chalcopyrite BeSiAs₂ in I4̄2d, No. 122 by hybrid DFT (HSE06) => calculated minimum vertical gap between the valence and conduction bands 1.66 eV
BaAg4S3 in R-3m by hybrid DFT (HSE06) => calculated minimum vertical gap between the valence and conduction bands 0.74 eV
orthorhombic GeS by r²SCAN+D4 => calculated minimum vertical gap between the valence and conduction bands 1.32 eV; vs expt.: smallest direct gap = 1.59 eV (single crystal, 295 K, photoreflectance)
monoclinic Cs₂CdI₄ in P2₁/m, No. 11 by hybrid DFT (HSE06) => calculated minimum vertical gap between the valence and conduction bands 3.77 eV
LuSbO4 in P2/c by hybrid DFT (HSE06) => calculated minimum vertical gap between the valence and conduction bands 4.43 eV
monoclinic CaYCuBr₆ in C2, No. 5 by r²SCAN+rVV10 => calculated minimum vertical gap between the valence and conduction bands 2.86 eV
cubic Cs₂KYF₆ in Fm3̄m, No. 225 by hybrid DFT (HSE06) => calculated minimum vertical gap between the valence and conduction bands 8.76 eV
Zr3Sn8O22 in P-1 by hybrid DFT (HSE06) => calculated minimum vertical gap between the valence and conduction bands 4.18 eV
tetragonal ThSnF₈ in P4bm, No. 100 by hybrid DFT (HSE06) => calculated minimum vertical gap between the valence and conduction bands 4.18 eV
hexagonal Li₂Ca₃S₄ in P6₃mc, No. 186 by hybrid DFT (HSE06) => calculated minimum vertical gap between the valence and conduction bands 4.56 eV
tetragonal RbLiWO₄ in I4̄, No. 82 by hybrid DFT (HSE06) => calculated minimum vertical gap between the valence and conduction bands 6.50 eV
BaInGaO4 in Pnma by hybrid DFT (HSE06) => calculated minimum vertical gap between the valence and conduction bands 3.72 eV
trigonal Sr₂SF₂ in P3̄m1, No. 164 by hybrid DFT (HSE06) => calculated minimum vertical gap between the valence and conduction bands 4.64 eV
monoclinic Nd₂MgTiO₆ in P2₁/m, No. 11 by hybrid DFT (HSE06) (remark: 4f levels left out) => calculated minimum vertical gap between the valence and conduction bands 4.66 eV
triclinic UTaO₅F in P1̄, No. 2 by DFT (r2SCAN) => calculated minimum vertical gap between the valence and conduction bands 2.30 eV
tetragonal ThNI in P4/nmm, No. 129 by hybrid DFT (HSE06) => calculated minimum vertical gap between the valence and conduction bands 3.68 eV
hexagonal CsCaAs in P6₃/mmc, No. 194 by hybrid DFT (HSE06) => calculated minimum vertical gap between the valence and conduction bands 0.95 eV
cubic Cu₄HfTe₄ in P4̄3m, No. 215 by hybrid DFT (HSE06) => calculated minimum vertical gap between the valence and conduction bands 2.31 eV
trigonal ZrBrCl in P3̄m1, No. 164 by hybrid DFT (HSE06) => calculated minimum vertical gap between the valence and conduction bands 1.95 eV
rhombohedral Li₂ZrI₆ in R3̄, No. 148 by hybrid DFT (HSE06) => calculated minimum vertical gap between the valence and conduction bands 2.64 eV
tetragonal La₂LuO₄I in P4/mmm, No. 123 by hybrid DFT (HSE06) => calculated minimum vertical gap between the valence and conduction bands 3.59 eV
tetragonal LaCu₂GaSe₄ in I4̄2m, No. 121 by hybrid DFT (HSE06) => calculated minimum vertical gap between the valence and conduction bands 0.86 eV
tetragonal CuAlSiSe₄ in I4̄, No. 82 by HSE06+D3 => calculated minimum vertical gap between the valence and conduction bands 3.18 eV, volumetric mass density 4.66 g/cm^3; vs expt.: CuAlSiSe4 (tetragonal): density = 4.23 g/cm³
hexagonal Am₂O₃ by DFT (r2SCAN) => calculated minimum vertical gap between the valence and conduction bands 0.05 eV